Formula, Symmetry, System, Theory, Remark, Result, lab value
monoclinic zinc molybdate, -, "biaxial ε∥ = -4.5%, (100) plane", DD-RSH-CAM, -, theoretical smallest direct gap 4.862 eV, "unstrained ZnMoO4 (P2/c): band gap = 3.17 eV (powder, diffuse reflectance)"
SnGeSi2O8, Immm, -, MS0, -, volume 9 Å³ per atom, -
Ca2Pt2Ga intermetallic, Immm, constrained to the Ca2Pt2Sn lattice, DFT-HSE06, -, lowest optical phonon at the zone centre (negative if imaginary) 71.55 cm⁻¹, -
InAsSb2Se2Te4, Pm, -, rVV10, -, volume 30 Å³ per atom, -
K2LiScI5Br, Cm, -, DFT-r2SCAN, -, theoretical band gap 2.6 eV, -
SrSn5 intermetallic, P6/mmm, -, DFT-r2SCAN, -, volume 29 Å³ per atom, -
aluminum indium antimonide AlInSb2, P-4m2, -, B3PW91, doubtful: it includes the strain energy of another functional's geometry, energy of mixing from InSb and AlSb in the F-43m structure 7.306 meV/atom, -
Nb5Ni intermetallic, Cmmm, "biaxial ε∥ = +2%, (001) plane", DFT-PBEsol, without LO-TO splitting, highest zone-center phonon frequency 249 cm⁻¹, -
scheelite-type calcium molybdate, -, "biaxial ε∥ = -1%, (001) plane", RS-DDH, -, theoretical smallest direct gap 5.783 eV, "unstrained CaMoO4 (I41/a): band gap = 4.76 eV (single crystal, optical absorption edge)"
Pb2Ag2SeTeF2, P4mm, -, DFT-HSE06, -, formation energy -1.1 eV per atom, -
CdZn3O4, P-4m2, +0.5% uniaxial strain along [001], SCAN, -, theoretical smallest direct gap 0.597 eV, "CdZn3O4 (alloy, P63mc): band gap = 2.46 eV (film, near-band-edge luminescence)"
indium oxide, R-3, -, evGW0@PBEsol, -, theoretical band gap 2.5 eV, "In2O3 (Ia-3): optical gap = 3.7 eV (roughly, the onset of strong absorption, above a weak onset, at an unstated temperature)"
copper gold tin antimonide CuAuSn2Sb2, P-4m2, -, r2SCAN+rVV10, doubtful: it includes the strain energy of another functional's geometry, energy of mixing from AuSnSb and CuSnSb in the F-43m structure 9.868 meV/atom, -
Pb3ZnS4, Amm2, -, DFT-PBEsol, doubtful, mean electronic relative permittivity 14.77; long-wavelength refractive index (mean over directions) 3.843, -
beryllium zinc cadmium selenide BeZnCd2Se4, P-42m, -, DFT-PBEsol, doubtful, static dielectric constant 10, -
titanium molybdenum nitride Ti5MoN6, P-62m, -, BEEF-vdW, -, density of states within about 0.4 eV of the Fermi level 0.468 states/eV per atom; spin polarisation near the Fermi level 9.13 %; largest spin moment on one atom 0.615 μB, -